At the r2SCAN+rVV10 level, hexagonal Ti₄Al₃ in No. 191 shows a modulus of rigidity of 104 GPa and a Young modulus of 244 GPa.

At the r2SCAN level, orthorhombic Sr₂Au₃Ga₅ in No. 72 shows a modulus of rigidity of 28 GPa and a Young modulus of 75 GPa.

At the r2SCAN level, trigonal Mg₂Au₃Ga in No. 164 shows a modulus of rigidity of 17 GPa and a Young modulus of 48 GPa.

At the r2SCAN+rVV10 level, orthorhombic ZnGaAsS in No. 31 shows a modulus of rigidity of 41 GPa and a Young modulus of 104 GPa.

According to r2SCAN, rhombohedral TlFe(BO₃)₂ in No. 148 has a modulus of rigidity of 68 GPa and a Young modulus of 180 GPa.

At the r2SCAN level, orthorhombic NbPtGe in No. 62 shows a modulus of rigidity of 57 GPa and a Young modulus of 157 GPa.

At the r2SCAN level, orthorhombic Sr₄FeIrO₈ in No. 65 shows a modulus of rigidity of 58 GPa and a Young modulus of 150 GPa.

According to r2SCAN, trigonal W₂C in No. 162 has a modulus of rigidity of 175 GPa and a Young modulus of 451 GPa. When W2C (P-31m) is measured, the Young's modulus is 444 GPa (polycrystal, extrapolated to zero porosity from the density dependence).

According to r2SCAN, cubic Cs₃OCl in No. 221 has a modulus of rigidity of 9 GPa and a Young modulus of 22 GPa.

According to r2SCAN, Zr5ZnPb3 in P63/mcm has a modulus of rigidity of 68 GPa and a Young modulus of 170 GPa.

At the r2SCAN level, AlB2-type ThSi₂ shows a modulus of rigidity of 51 GPa and a Young modulus of 133 GPa.

According to r2SCAN, monoclinic Mg₂SnGeN₄ in No. 7 has a modulus of rigidity of 78 GPa and a Young modulus of 198 GPa.

According to r2SCAN, K2TiS3 in C2/c has a modulus of rigidity of 12 GPa and a Young modulus of 32 GPa.

According to r2SCAN, orthorhombic ThFeAl in No. 74 has a modulus of rigidity of 54 GPa and a Young modulus of 134 GPa.

According to r2SCAN+U, Na2Cu5Si4O14 in P-1 has a modulus of rigidity of 42 GPa and a Young modulus of 104 GPa.

According to r2SCAN, orthorhombic HfTiP in No. 62 has a modulus of rigidity of 100 GPa and a Young modulus of 250 GPa.

According to r2SCAN, MnPdGe in P-62m has a modulus of rigidity of 36 GPa and a Young modulus of 99 GPa.

According to r2SCAN, Hf2Ta2Al3 in P6/mmm has a modulus of rigidity of 103 GPa and a Young modulus of 252 GPa.

At the r2SCAN level, beta-Sn in No. 141 shows a modulus of rigidity of 25 GPa and a Young modulus of 66 GPa. As measured, it has a shear modulus of 18.4 GPa (β, 293 K) and a Young's modulus of 55 GPa (body-centred tetragonal).

At the r2SCAN level, Ti5CO2N2 in C2/m shows a modulus of rigidity of 156 GPa and a Young modulus of 390 GPa.

According to r2SCAN, tetragonal RbZn₄As₃ in No. 123 has a modulus of rigidity of 22 GPa and a Young modulus of 54.4 GPa.

According to r2SCAN, ilmenite NaBiO3 in R-3 has a modulus of rigidity of 32 GPa and a Young modulus of 82 GPa.

At the r2SCAN level, monoclinic La₂RhCu in No. 11 shows a modulus of rigidity of 11 GPa and a Young modulus of 32 GPa.

At the r2SCAN level, Y2FeCo2 in Immm shows a modulus of rigidity of 27 GPa and a Young modulus of 74 GPa.